Computed values

| Crystal | Space group | System | experiment | Method | Remark | Result |
|---|---|---|---|---|---|---|
| ZrS2 | - | neutral S_Zr defect in a sheet, supercell of 36 atoms at an in-plane biaxial strain of -0.75% | - | hybrid DFT (HSE06) | - | theoretical width of the largest electronic gap close to E_F 2.063 eV; theoretical occupied-unoccupied gap 2.063 eV |
| SnSi2CGe2 | P3m1, trigonal | biaxially strained by -2% in the ordered crystal's own (0001) plane | - | r2SCAN0 | - | theoretical width of the largest electronic gap close to E_F 0.896 eV; theoretical occupied-unoccupied gap 0.896 eV |
| ordered Sn0.5Ge0.25Si0.25 | P-4m2, tetragonal | - | - | HSEsol | - | theoretical width of the largest electronic gap close to E_F 0.683 eV; theoretical occupied-unoccupied gap 0.683 eV |
| Si3CO8 | C2, monoclinic | neutral H_i defect, periodic cell with 24 atoms | - | PBE0@PBE | doubtful | theoretical width of the largest electronic gap close to E_F 4.248 eV |
| Sr3Ti2SnO9 | P4/mmm, tetragonal | - | - | DFT (r2SCAN) | - | theoretical width of the largest electronic gap close to E_F 2.203 eV; theoretical occupied-unoccupied gap 2.203 eV |
| YVO4 | I41/amd, tetragonal | - | band gap = 3.5 eV | DFT (LDA) | - | theoretical width of the largest electronic gap close to E_F 2.860 eV; theoretical occupied-unoccupied gap 2.860 eV |
| CsMnSb | P4/nmm, tetragonal | - | ordered moment = 4.31 μB (for Mn, at 10 K, by neutron diffraction) | hybrid DFT (HSE06) | - | theoretical width of the largest electronic gap close to E_F 1.434 eV; theoretical occupied-unoccupied gap 1.434 eV; largest on-site spin moment 4.310 Bohr magnetons |
| AlBN2 | P3m1, trigonal | Si_B defect (site 1 of 4), 25% Si substitution | - | HSEsol | - | theoretical width of the largest electronic gap close to E_F 3.342 eV; theoretical occupied-unoccupied gap 0.582 eV; net spin magnetisation per cell 0.999 Bohr magnetons; largest on-site spin moment 0.139 Bohr magnetons |
| MoS2 | - | neutral V_S defect in a sheet, supercell of 36 atoms at an in-plane biaxial strain of +1.5% | - | HSE06@PBE | - | theoretical width of the largest electronic gap close to E_F 1.646 eV; theoretical occupied-unoccupied gap 1.646 eV |
| ordered GaSe0.75S0.25 | Pm, monoclinic | - | - | r2SCAN+D3(BJ) | - | theoretical width of the largest electronic gap close to E_F 1.560 eV; theoretical occupied-unoccupied gap 1.560 eV |
| Mg2AsI | P3m1, trigonal | Al_Mg defect (3-fold site), at a (0001) biaxial strain of -0.75% (ordered structure's axes), site fraction 1/18 | - | DFT (PBEsol) | - | theoretical width of the largest electronic gap close to E_F 0.805 eV; theoretical occupied-unoccupied gap 0.000 eV |
| InAlO3 | P63/mmc, hexagonal | neutral V_O defect (3-fold site), periodic cell with 30 atoms | - | hybrid DFT (HSE06) | - | theoretical width of the largest electronic gap close to E_F 1.786 eV; theoretical occupied-unoccupied gap 1.786 eV |
| perovskite KZnF3 | - | - | - | r2SCAN+D3(BJ) | - | theoretical width of the largest electronic gap close to E_F 4.638 eV; theoretical occupied-unoccupied gap 4.638 eV |
| ordered Sn0.125Si0.375Ge0.5 | Amm2, orthorhombic | +2.4% biaxial strain in the (001) plane | - | MS2 | - | theoretical width of the largest electronic gap close to E_F 0.414 eV; theoretical occupied-unoccupied gap 0.414 eV |
| KLaTi2O6 | P4/mmm | Sb substituting for Ti, 25% Sb | - | DFT (PBEsol) | - | theoretical width of the largest electronic gap close to E_F 2.345 eV; theoretical occupied-unoccupied gap 0.000 eV |
| KO3Br | R3m | - | - | r2SCAN0 | - | theoretical width of the largest electronic gap close to E_F 6.396 eV; theoretical occupied-unoccupied gap 6.396 eV |